Calculations on trigonal Ba2CaMg6Sb6 (P-31m, trigonal) with PET-OMat-S (machine-learned potential) yield a volume of 31.8 Å³/atom.

With r²SCAN+rVV10, we obtain for monoclinic BaCaNi (P21/m, monoclinic) (-2% uniaxial strain along [100]) a volume of 34.2 Å³/atom.

With r2SCAN meta-GGA, we obtain for TlSe-type InGaTe2 (I4/mcm) (at 4 GPa) a volume of 27.3 Å³/atom.

With r2SCAN meta-GGA, we obtain for tetragonal Ni2AuSn (I4/mmm, tetragonal) a volume of 14.4 Å³/atom.

With HSE06+D3, we obtain for α-oxygen (O) (at 3 GPa) a volume of 14.2 Å³/atom.

Calculations on KNaLi2Be4Sb2P2 (Cm) with PET-OMAD-S (machine-learned potential) yield a volume of 18.3 Å³/atom.

When unstrained NiFe (P4/mmm) is measured, the volume is 11.49 Å³/atom (diffraction). With optPBE-vdW, we obtain for L10 NiFe (P4/mmm) (+1.5% uniaxial strain along [100]) a volume of 11.5 Å³/atom.

With r2SCAN meta-GGA, we obtain for hexagonal NaBrF2 (P63/mmc, hexagonal) (-0.5% uniaxial strain along [0001]) a volume of 18.1 Å³/atom.

With r2SCAN meta-GGA, we obtain for orthorhombic MgMn2Se2Te (Imm2, orthorhombic) (remark: not the ground state) a volume of 28.0 Å³/atom.

Calculations on monoclinic SrCuYSe3 (P21/m, monoclinic) with r2SCAN meta-GGA yield a volume of 25.5 Å³/atom.

With SOGGA, we obtain for cubic ordered Sn0.5Ge0.5 (F-43m, cubic) a volume of 28.2 Å³/atom.

Measurements on unstrained Se (P3121) find a volume of 26.10 Å³/atom (diffraction). With r²SCAN+D3(BJ), we obtain for gray selenium (-0.75% uniaxial strain along [1-100]) (remark: doubtful: it relaxed to a cell whose proportions differ from the given one's by over 8%) a volume of 27.0 Å³/atom.

With HSE12s+SOC, we obtain for tetragonal YHfAl (P4/nmm, tetragonal) a volume of 24.8 Å³/atom.

Calculations on monoclinic Cu2HgGeS2Te2 (C2, monoclinic) with PET-OMat-S (machine-learned potential) yield a volume of 24.6 Å³/atom.

Calculations on rhombohedral InSbO2 (R-3m, rhombohedral) with SG4 yield a volume of 15.9 Å³/atom.

Calculations on tetragonal Sr2IrAuC (P4/mmm, tetragonal) with r²SCAN+SOC yield a volume of 23.1 Å³/atom.

With rev-vdW-DF2, we obtain for trigonal ordered Zr1.5Ti0.5BiP (P3m1, trigonal) a volume of 21.3 Å³/atom.

With r²SCAN+SOC, we obtain for tetragonal CsMg4PAs2 (P4/mmm, tetragonal) (-1% biaxial strain in the (100) plane) a volume of 25.9 Å³/atom.

With rigid-ion Morse (force field), we obtain for hexagonal ZnO (zinc oxide) (P63mc, hexagonal) a volume of 11.7 Å³/atom.

Calculations on Cd2HgS2Te (Imm2) with HSE06 hybrid DFT yield a volume of 28.5 Å³/atom.

In experiments on BaAu2 (P6/mmm), the volume is 27.44 Å³/atom (diffraction). With SCAN, we obtain for hexagonal BaAu2 (P6/mmm, hexagonal) a volume of 28.3 Å³/atom.

Calculations on trigonal TaMo5 (P-3m1, trigonal) with DFT (PBEsol) yield a volume of 15.7 Å³/atom.

With HISS, we obtain for cubic Ca3Zn (Pm-3m, cubic) a volume of 34.4 Å³/atom.

In experiments on Rb0.5Li0.5Br (Cmcm) at ambient pressure, the volume is 31.56 Å³/atom (diffraction). Calculations on orthorhombic ordered Rb0.5Li0.5Br (Immm, orthorhombic) (at 4.5 GPa) with r²SCAN+D3(BJ)-ATM yield a volume of 26.1 Å³/atom.